First-principles data

DFT (r2SCAN) gives Rb2RaH4 (I-42d) a cell volume per atom of 22.6 A^3/atom.

HSE (25% exact exchange, 33% in cubic BN) defect energies in mass action gives BAs:Be ([Be] = 10^18.75 cm⁻³, growth temperature 900 °C, anion share 0.5) (remark: in holes, at the solubility limit) a log10 of the doping limit in cm⁻³ of 19.02.

DFT (r2SCAN) gives Y2NiRu (Pm-3m) a mass per unit volume of 7.22 g/cc, a formation energy with respect to competing phases of 0 meV/atom, a cohesive energy per atom of 5.15 eV atom⁻¹ and a density of states at the Fermi level of 0.29 per eV per atom.

DFT (r2SCAN) gives neutral Vac_{O} in double perovskite Sr2AlTaO6 (Fm-3m) (O-rich) a defect formation energy of 7.06 eV.

DFT (r2SCAN) predicts that MoGeSi (P4/nmm) has a cell volume per atom of 14.2 A^3/atom.

DFT (r2SCAN) gives K3AlO3 (C2/m) a cell volume per atom of 17.2 A^3/atom.

hybrid DFT (HSE06) predicts that HgCd2F6 (I4/mmm) has a calculated electronic band gap of 4.07 eV.

PBEsol predicts that Al2O3: α-Al2O3 with 1 N added and 3 O removed, in charge state +1, structure ee518d has a ΔE vs. initial structure of -0.45 eV.

r2SCAN+rVV10 predicts that Cs2Zn5O6 (P-4m2) has an E_form of -1.51 eV atom⁻¹.

r2SCAN+rVV10 gives ZrPdAu (I4mm) a cell volume per atom of 17.7 A^3/atom.

PBE predicts that Al Σ11(113) with Co and Pt has a GB energy of -0.025 J/m^2, an ideal work of separation of 1.70 J/m^2 and an excess volume per GB area ΔV/A of 0.665 angstrom.

DFT (r2SCAN) predicts that LaPd2Ga3 (P6/mmm) has a cell volume per atom of 18.3 A^3/atom. In experiments on it, the volume is 18.29 Å³/atom (diffraction).

DFT (r2SCAN) predicts that Mo8ZnSb (P4mm) has an E_form of 0.07 eV atom⁻¹.

DFT (r2SCAN) gives Ba2LaNbO5(O2) (Fmm2) (no spin) an E_form of -2.92 eV atom⁻¹.

r2SCAN, with faces that a learned potential relaxed and DFT didn't gives CuNbF6 (P312) a formation energy of a 5 nm nanoparticle from MLIP-relaxed slabs (no DFT relaxation) of -2.800 eV atom⁻¹.

DFT (r2SCAN) gives CmS (Fm-3m) a cell volume per atom of 22.3 A^3/atom.

r2SCAN+U predicts that Pb2MnO6 (P312) has a mass per unit volume of 8.53 g/cc and a formation energy with respect to competing phases of 102 meV/atom.

DFT (PBE) gives the (001) surface of BaAu (I41/amd) an E_vac − E_F of 2.13 eV.

RPBE predicts that Nd2Ru2SnC (001) (Immm) has a RPBE adsorption energy of N of 0.06 eV.

DFT (r2SCAN) predicts that CsLa2H2S2 (R-3m) has a mass per unit volume of 4.50 g/cc, a formation energy with respect to competing phases of 51 meV/atom, a cohesive energy per atom of 4.27 eV atom⁻¹ and a density of states at the Fermi level of 0.18 per eV per atom.

r2SCAN+rVV10 gives UO2Br2 (R-3m) an E_form of -2.27 eV atom⁻¹. In the lab, UO2Br2 (phase not stated) shows a formation enthalpy of -1132.6 kJ/mol (298 K).

DFT (r2SCAN) gives pyrite-type Ir3Te8 (R-3) an E_form of -0.29 eV atom⁻¹.

HSE06 defect energies with mass action gives WSe2:Ta ([Ta] = 10^20.7 cm⁻³, growth temperature 1100 °C, anion share 0.55) a common logarithm of the number of holes per cubic centimeter of 20.70 and a supersaturation expressed as a chemical potential difference of -0.200 eV.

r2SCAN+rVV10 predicts that CsHf2N3 (P-3m1) has a mass per unit volume of 9.75 g/cc, a formation energy with respect to competing phases of -24 meV/atom and a cohesive energy per atom of 6.32 eV atom⁻¹.